Rb2BaPt2(CN)8 (P4/mmm): theory against experiment

Volume: calculated: HSE 21.01 Å³/atom; r²SCAN 20.29 Å³/atom | lab: 20.13 Å³/atom (298 K, diffraction)